crystal, symmetry, system, measured, functional, result
VHfTaSe6, R3, -, -, PBE+D3(BJ), cell volume per atom 22 Å³/atom
NiSO, R3m, "2D slab, 1 layer", -, LDA, cleavage energy Ecl 0.6 J m⁻²
SrLaPd4As4, C2/m, -, -, PBEsol, shortest interatomic distance 2.511 angstrom
rutile (titanium dioxide), -, "(100) slab, 11.5 Å film", TiO2 (P42/mnm): ionisation energy = 8.2 eV ((110) face), PBE, ionization potential 7.7 eV
monoclinic gallium oxide(001), -, 11.3 Å film, "bulk Ga2O3 (β, C2/m): optical gap = 4.7 eV (single crystal, (001) face, UV transmission)", PBEsol, calculated energy band gap 1.1 eV
C54 titanium disilicide(100), Fddd, 6.0 Å film, -, PBEsol, surface energy σ 2.4 J m⁻²
Ge2SiC, P3m1, "neutral germanium on the carbon site, 36-atom cell", -, LDA, electronic density of states near the Fermi level (within about 0.4 eV) 0.134 states/eV per atom
Ba2CoNiO5, P4/mmm, -, -, SevenNet-0 (machine-learned potential), cell volume per atom 14 Å³/atom